Computed values

BaAl₂Ga₂O₇ (space group P6₃/m), at 4.5 gigapascals
functional: HSE06+BSE
refractive index at 589 nm with excitons: 1.820

LaLuAl₂O₆ (space group P3̄m1), at 20 gigapascals
functional: HSE06+BSE
refractive index at 589 nm with excitons: 2.004

LuHI₂ (space group P6₃/mmc), uniaxial strain ∥ [112̄0]: +0.8%
functional: HSE06+BSE
refractive index at 589 nm with excitons: 2.590

K2NiF4-type Ba₂ZrO₄, shear strain of +4.5% between the [001] and [100] directions
functional: HSE06+BSE
refractive index at 589 nm with excitons: 2.169

BiGaO₃ (space group P4mm)
functional: HSE06+BSE
refractive index at 589 nm with excitons: 2.514

cubic perovskite potassium metatantalate, shear strain of +0.75% between the [110] and [001] directions
functional: HSE06+BSE
refractive index at 589 nm with excitons: 2.375
expt.: unstrained KTaO3 (cubic perovskite, Pm-3m): refractive index 2.24 (at 633 nm, 298 K)

corundum-type gallium sesquioxide, +2.4% biaxial (101̄0) strain at constant perpendicular cell length
functional: HSE06+BSE
refractive index at 589 nm with excitons: 2.057
expt.: Ga2O3 (R-3c): refractive index 2.01 (film, 269 nm, at 633 nm, spectroscopic ellipsometry)

SrB₂O₃F₂ (space group P31m)
functional: HSE06+BSE
refractive index at 589 nm with excitons: 1.718

MgLa2O4 (space group Cmce)
functional: HSE06+BSE
refractive index at 589 nm with excitons: 2.073

ordered Mg₀.₅Cd₀.₅TlF₃ (space group P4/mmm)
functional: HSE06+BSE
refractive index at 589 nm with excitons: 1.902

MgSiO3 post-perovskite (space group Cmcm), +2.4% uniaxial strain along [100]
functional: HSE06+BSE
refractive index at 589 nm with excitons: 1.823
expt.: unstrained MgSiO3 (enstatite (orthorhombic)): refractive index 1.65 (at 589 nm, single value)

CaAlNO (space group Pca2₁)
functional: HSE06+BSE
refractive index at 589 nm with excitons: 2.022

MgO (space group Fm-3m)
functional: G0W0+BSE
refractive index at 589 nm with excitons: 1.749
expt.: refractive index 1.74 (periclase, visible light)

CaZn₂O₃ (space group Immm), at 10 gigapascals
functional: HSE06+BSE
refractive index at 589 nm with excitons: 2.070

ordered Mg₀.₂₅Zn₀.₇₅Se (space group P4̄3m)
functional: G0W0+BSE
refractive index at 589 nm with excitons: 2.653

SrCa₂Ga₄O₉ (space group R32)
functional: G0W0+BSE
refractive index at 589 nm with excitons: 2.001

RbCdCl₂Br (space group P4/mmm)
functional: HSE06+BSE
refractive index at 589 nm with excitons: 2.024

YLuGe₂O₇ (space group C2)
functional: HSE06+BSE
refractive index at 589 nm with excitons: 1.917

MgLa₂SiO₆ (space group R3̄)
functional: G0W0+BSE
refractive index at 589 nm with excitons: 2.091

C₄H₄Cl₂ (space group P1̄), at 4.5 gigapascals
functional: G0W0+BSE
refractive index at 589 nm with excitons: 1.958

MgGaSiN3 (space group Cc), -1% biaxial strain in the (001) plane
functional: HSE06+BSE
refractive index at 589 nm with excitons: 2.224

massicot (plumbous oxide), at 0.5 gigapascals
functional: HSE06+BSE
refractive index at 589 nm with excitons: 2.877
expt.: PbO (Pbcm) at ambient pressure: refractive index 2.61 (mineral optics)

MgSnAs₂O₈ (space group C2/m), keeping the MgSnP₂O₈ lattice
functional: HSE06+BSE
refractive index at 589 nm with excitons: 1.867

InSiO₃ (space group P3̄1m), uniaxial strain ∥ [11̄00]: -2%
functional: G0W0+BSE
refractive index at 589 nm with excitons: 1.908

SrLi₂Se₂ (space group I4₁/amd)
functional: G0W0+BSE
refractive index at 589 nm with excitons: 2.297

YLuSc₂O₆ (space group P3̄m1)
functional: HSE06+BSE
refractive index at 589 nm with excitons: 2.005

ordered Sc₀.₂₅Ga₀.₇₅N (space group P4̄3m), keeping the ScAl₃N₄ lattice
functional: HSE06+BSE
refractive index at 589 nm with excitons: 2.438

ordered Sn₀.₅Ge₂.₅N₄ (space group F4̄3m), keeping the SnSi₅N₈ lattice
functional: HSE06+BSE
refractive index at 589 nm with excitons: 2.433

barium metasilicate (space group P2₁2₁2₁), at 3 gigapascals
functional: HSE06+BSE
refractive index at 589 nm with excitons: 1.796
expt.: BaSiO3 (P212121) at ambient pressure: refractive index 1.67

In2Si2O7 (space group Fd-3m), +2% biaxial strain in the (001) plane
functional: HSE06+BSE
refractive index at 589 nm with excitons: 1.975

C₂MgN₂Se₂ (space group P2₁/c), at 4.5 gigapascals
functional: HSE06+BSE
refractive index at 589 nm with excitons: 2.350

lead(II) zirconate (space group R3̄c), keeping the CaZrO₃ lattice
functional: HSE06+BSE
refractive index at 589 nm with excitons: 2.638
expt.: unstrained PbZrO3 (Pbam): refractive index 2.16 (at 589 nm, least principal value)